Simulation summary

Q: What does rigid-ion Morse (force field) give for akimotoite (MgSiO3) (R-3) (-2% uniaxial strain along [0001])?
A: The cell volume per atom is 9.1 Å³ per atom.
Measurements on unstrained MgSiO3 (R-3) find a volume of 8.75 Å³/atom (diffraction).

Task: estimate the PBE result for Hg2Zn2SeSTe2 (P3m1).
Answer: heat of formation -0.37 eV atom⁻¹

Q: What does PBE give for hexagonal CdTe (+0.75% shear strain between [0001] and [1-100])?
A: The ⟨dNN⟩ is 2.854 angstrom, the shortest bond length from Te to its first coordination sphere is 2.854 angstrom and the longest Te–neighbour distance in the first coordination sphere is 2.861 angstrom.

Q: What does LDA give for ScAlO3 (scandium aluminum oxide) (R3c) (-0.8% biaxial strain in the (0001) plane)?
A: The εzz (z normal to the (0001) plane) is 0.674 %.